1. ordered Sc0.75In0.25N in No. 166, pressure: 15 GPa: PET-OMAD-S (machine-learned potential) volume 10.7 A^3/atom
2. intermetallic Au3In2Sn in No. 12: PBE+D3 (remark: doubtful: it includes the strain energy of another functional's geometry) formation energy -0.10 eV per atom
3. cobalt chloride, 2D form, +1.5% uniaxial strain along the shortest lattice vector: PBE largest atomic spin magnetic moment 2.468 Bohr magnetons, strain energy per atom 0.248 meV/atom, uniaxial stress as force per unit width (positive for tension) 0.411 N/m
4. strontium lead titanium oxide Sr2PbTiO6 in No. 123: SevenNet-l3i5 (machine-learned potential) formation energy -2.34 eV per atom
5. TaSbV2O10 in No. 75, -1.6% biaxial strain parallel to (001): RPBE hole effective mass (harmonic mean over directions) 2.420 m_e
6. MgPb4SSe4 in No. 107: LAK calculated E_g 1.29 eV
7. Rb3K3Ag2O2 in P4mm: MACE-MPA-0 (machine-learned potential) formation energy -0.60 eV per atom
8. pyrite-type ruthenium dioxide, pressure: 3 GPa: WC (remark: doubtful: it includes the strain energy of another functional's geometry) H − H_rutile 26.49 meV/atom
9. nickel in No. 225: r2SCAN volume 10.5 A^3/atom [experiment: volume 10.94 Å³/atom (diffraction)]
10. ordered Mg0.75Zn0.25O in No. 164, P-3m1 ordering, 25% unlike pairs: HSE06@PBE calculated E_g 3.88 eV
11. ordered Hf0.125Ti0.875Si0.875Ge0.125 in No. 6: PET-OMat-S (machine-learned potential) (remark: without LO-TO splitting) maximum zone-center phonon frequency (no LO-TO splitting) 437 cm-1
12. SrHf3O6 in P4/mmm: PBEsol crystal density 8.893 g/cm³, mean nearest-neighbour (NN) spacing 2.186 angstrom, a-axis length 4.064 angstrom, length of lattice vector c 8.128 angstrom, average distance from the Hf site to the atoms in its nearest-neighbour shell 2.428 angstrom
13. ordered Zr0.5Ti0.5Cl4 in No. 3: GLLB-SC (remark: doubtful) CBM effective mass 6.94 m_e
14. GeScBiTe4 in Cccm: r2SCAN crystal density 6.289 g/cm³, mean nearest-neighbour (NN) spacing 2.958 angstrom, a-axis length 8.547 angstrom, lattice constant b 12.09 angstrom, length of lattice vector c 8.556 angstrom
15. intermetallic MgAg in No. 221, cell parameters taken from YAg: PBEsol elastic constant C44 20.83 GPa, polycrystalline Poisson's ratio ν (Hill average) 0.180, speed of sound (longitudinal, polycrystalline) 2.533 km/s, θ_D^el 182.5 K
16. ordered Sn1.5Ge1.5N4 in No. 146: PET-OMat-S (machine-learned potential) lowest optical phonon frequency at Γ (imaginary shown as negative) 90.90 cm-1